Computed values

- CuNiAl12 (R-3, No. 148): r²SCAN volume 15.0 Å³ per atom
- FeCoPd5 (R3m, No. 160): PBEsol volume 13.7 Å³ per atom
- ordered Sr1.5Ca0.5Au3Ag (F222, No. 22): r²SCAN volume 24.9 Å³ per atom
- CdSe (P42/mnm, No. 136), biaxially strained by +1.5% in the (100) plane: HSE06 volume 30.7 Å³ per atom [measured: unstrained CdSe (P63mc): volume 28.05 Å³/atom (diffraction)]
- Mn4NiAl5 (P4/mmm, No. 123), biaxially strained by +1% in the (100) plane: PET-OMat-S (machine-learned potential) volume 13.2 Å³ per atom
- Al3BNP3 (Cm), +1% biaxial strain in the (010) plane: PET-MAD-S 1.6 (machine-learned potential) volume 15.8 Å³ per atom
- Ta2Ti3C2N3 (P3m1, No. 156): r²SCAN volume 10.6 Å³ per atom
- AgMnTe2 (R3m): SevenNet-l3i5 (machine-learned potential) (remark: not the ground state) volume 27.6 Å³ per atom
- Rb2CuPo2 (Ibam, No. 72): PET-MAD-S 1.6 (machine-learned potential) volume 39.6 Å³ per atom
- Al7P2Bi3Sb2 (Cm, No. 8): r²SCAN volume 27.5 Å³ per atom
- KPN2 (Fd-3m): mBEEF volume 12.7 Å³ per atom
- C16H28N2O2Hg (C2, No. 5): r2SCAN+rVV10 volume 8.6 Å³ per atom